Relaxed structures from a DFT study of 2H-MoTe2 (P63/mmc) with S on 2.08% of the Te sites (5.4×10²⁰ cm⁻³); bulk layered crystal, periodic array of neutral dopants, at the undoped r2SCAN+rVV10 lattice

They can include metastable forms, forms that only their symmetry keeps from distorting, and reference structures, such as a clean host or a free molecule. Many lattices were held, and may come from another functional.

A doped cell (24 Mo, 1 S and 47 Te atoms), relaxed in r2SCAN+rVV10 on the undoped crystal's lattice:
72
Lattice="0 12.2706 0 -10.6266 6.1353 0 0 0 14.1809" pbc="T T T"
Te -3.542 4.086 1.759
Te 0 4.092 1.756
Te -8.85 7.151 1.756
Te -5.313 7.154 1.76
Te -1.772 7.154 1.76
Te -7.084 10.221 1.759
Te -3.542 10.22 1.76
Te 0 10.221 1.759
Te -8.855 13.289 1.76
Te -5.314 13.29 1.76
Te -1.776 13.286 1.756
Te -7.085 16.356 1.76
Mo 0 2.041 3.543
Mo -5.313 5.109 3.556
Mo -1.77 5.107 3.557
Mo -7.086 8.176 3.556
Mo -3.542 8.176 3.557
Mo 0 8.176 3.556
Mo -8.857 11.243 3.557
Mo -5.313 11.244 3.556
Mo -1.771 11.245 3.556
Mo -7.084 14.312 3.557
Mo -3.54 14.311 3.557
Mo -8.856 17.381 3.556
Te -1.762 1.023 5.352
Te -3.541 4.085 5.352
Te 0 4.076 5.352
Te -8.864 7.159 5.352
Te -5.315 7.154 5.353
Te -1.77 7.152 5.353
Te -7.085 10.22 5.352
Te -3.541 10.223 5.353
Te 0 10.223 5.352
Te -8.856 13.287 5.353
Te -5.311 13.289 5.353
Te -7.086 16.358 5.353
Te -3.486 2.041 8.843
Te -5.305 5.111 8.818
Te -1.737 5.072 8.843
Te -8.874 5.162 8.843
Te -7.133 8.177 8.843
Te -3.538 8.182 8.831
Te -8.883 11.207 8.843
Te -5.314 11.247 8.819
Te -1.746 11.297 8.843
Te -10.623 14.321 8.818
Te -7.08 14.316 8.831
S -10.623 8.182 9.224
Mo -7.078 4.107 10.618
Mo -3.541 4.093 10.629
Mo -5.321 7.149 10.617
Mo -1.753 7.154 10.618
Mo -7.079 10.229 10.629
Mo -3.541 10.242 10.619
Mo -8.866 13.289 10.618
Mo -5.297 13.284 10.619
Mo -10.624 16.359 10.629
Mo -1.684 1.072 10.655
Mo -8.936 7.208 10.654
Mo -10.623 10.13 10.654
Te -3.53 2.044 12.418
Te -8.854 5.122 12.417
Te -5.313 5.116 12.424
Te -1.761 5.108 12.418
Te -7.089 8.179 12.418
Te -3.539 8.181 12.403
Te -8.858 11.244 12.419
Te -5.306 11.251 12.425
Te -1.765 11.258 12.419
Te -10.623 14.312 12.425
Te -7.081 14.317 12.403
Te -10.623 8.182 12.561
